YSc₂N₃ (C2/m), +1% equibiaxial strain in (100), other strain components zero by DFT-PBE (remark: doubtful: the gap is so narrow that the bands may be crossed or inverted) => computed smallest direct gap 0.563 eV
TaMoCo₂ (Cmmm) by DFT (LDA) => formation energy -0.11 eV per atom
Mn₂CoNiGe₂ (P6̄m2), -1.5% equibiaxial strain in (0001), other strain components zero by DFT-PBEsol => density of states within about 0.2 eV of the Fermi level 0.783 states/eV per atom, spin polarisation near the Fermi level -16.26 %, largest spin moment on one atom 2.325 μB, energy relative to the unstrained cell 9.029 meV/atom, mean in-plane stress, positive in tension -7.765 GPa
SnGeF2I2 (R-3m) by rev-vdW-DF2 => mean electron effective mass 0.55 electron masses
W₃MoS₆Te₂ (Pm) by PBE+D3(BJ) => mean electron effective mass 0.60 electron masses
MgHgI₄ (P4̄m2), (001)-plane biaxial strain: +0.75% by PBE+D3(BJ) => lowest optical phonon at the zone centre (negative if imaginary) 16.42 cm⁻¹
TaMo₃S₆Se₂ (Imm2) by PBE+D3(BJ) => longest distance from S to its first shell of neighbours 2.445 Å
AlB₅N₆ (P6̄2m) by GFN1-xTB (tight binding) => volume 10.2 Å³ per atom
In₅P₄Sb (I4̄m2) by DFT-PBEsol => lattice constant a 4.252 Å, lattice constant c 29.97 Å, density 5.026 g/cm³, mean distance to the nearest neighbour 2.583 Å, shortest distance from Sb to its first shell of neighbours 2.758 Å, longest distance from Sb to its first shell of neighbours 2.758 Å
spinel ZnIn2O4 (Fd-3m), -1.2% uniaxial strain along [001] by DFT-PBE => computed smallest direct gap 1.175 eV
CoVNb₂O₈ (Cmm2) by DFT-r2SCAN => net magnetic moment 0.00 μB per atom
Sc₂In₂AlN₅ (Cm) by MS2 => mean electron effective mass 0.57 electron masses
RbAu₃Se₂ (P3̄m1) by DFT-PBEsol => hole mass (harmonic mean over directions) 0.359 m_e
AuCu5I6 (P3m1), +2% biaxial strain in the (11-20) plane by GFN1-xTB (tight binding) => energy relative to the unstrained cell 5.670 meV/atom, mean in-plane stress, positive in tension 1.486 GPa
LaScO₃ (R3̄c), at 6 gigapascals by DFT-PBE => computed band gap 4.12 eV [observed: LaScO3 (Pnma) at ambient pressure: band gap 6.0 eV (onset of optical conductivity)]
ScTaO₄ (Cmmm), in the AlTaO₄ lattice by DFT-PBE => lowest optical phonon at the zone centre (negative if imaginary) -133.3 cm⁻¹, mean electronic relative permittivity 5.281, long-wavelength refractive index (mean over directions) 2.298